[TPSS] D022 NbPd3 (I4/mmm, no. 139), under 2 GPa pressure: atomic volume = 15.1 Å3/atom [lab value: NbPd3 (I4/mmm) at ambient pressure: volume 15.01 Å³/atom (diffraction)]
[MS-PBEl] ordered Cd0.75Zn0.25Se (P-43m, no. 215): atomic volume = 27.9 Å3/atom
[MACE-MPA-0 (machine-learned potential)] La4Zn2Al (R-3m, no. 166): atomic volume = 29.1 Å3/atom
[r²SCAN] NiPtF6 (R-3, no. 148): atomic volume = 11.9 Å3/atom [lab value: volume 12.00 Å³/atom (diffraction)]
[DFT-LDA] CrPTe3 (C2/m, no. 12): atomic volume = 25.9 Å3/atom
[AM05] Y2Sc2InN5 (C2, no. 5): atomic volume = 12.8 Å3/atom
[r2SCAN-L] CsTlTaCl6 (P3m1, no. 156): atomic volume = 28.3 Å3/atom
[TPSSh] Ge4Sn2STe5 (P3m1): atomic volume = 27.2 Å3/atom
[vdW-DF2] MgAg2SnSe4 (I-42m, no. 121), -1.5% biaxial strain parallel to (110): atomic volume = 30.1 Å3/atom
[BEEF-vdW] LiScHfCoCu2Al3 (Pm): atomic volume = 15.5 Å3/atom
[HSE] AlP (P63/mmc, no. 194): atomic volume = 19.6 Å3/atom
[PET-MAD-S 1.6 (machine-learned potential)] Hf4C2GeZn (P-6m2, no. 187): atomic volume = 15.9 Å3/atom
[GGA-PBEsol] SrHg2Sn2 (P21/m, no. 11): atomic volume = 27.7 Å3/atom
[GGA-PBEsol] MnNbO3 (R-3, no. 148): atomic volume = 11.1 Å3/atom
[MACE-MPA-0 (machine-learned potential)] TiGa4 (Im-3m, no. 229): atomic volume = 21.4 Å3/atom
[GAM] stannite Cu2ZnGeSe4 (I-42m): atomic volume = 24.0 Å3/atom [lab value: volume 21.73 Å³/atom (diffraction)]